Computed values

Compound, Symmetry, Case, Method, Volume per atom [Å3/atom], measured
scandium gallium nitride Sc₂GaN₃, I4/mmm, -4.5% axial strain in the [001] direction, MACE-MPA-0 (machine-learned potential), 11, -
gallium monoarsenide, -, -, DFT-LDA, 22, volume = 22.59 Å³/atom (diffraction)
rock-salt NaF, Fm-3m, at 1.5 GPa, revPBE, 13, "NaF (Fm-3m) at ambient pressure: volume = 12.44 Å³/atom (303 K, diffraction)"
hexagonal zinc monosulfide, -, -, r2SCAN meta-GGA, 20, volume = 19.81 Å³/atom (diffraction)
TiGeSi, Fdd2, -, PET-OMat-S (machine-learned potential), 15, -
Ni-Cu-Al compound NiCu₂Al, F4̄3m, -, DFT (PBEsol), 12, -
hafnium magnesium boride HfMg₂B₆, R3̄m, -, DFT (PBE), 10, -
scandium titanium boride Sc₂TiB₆, R3̄m, -, PET-OMAD-S (machine-learned potential), 9, -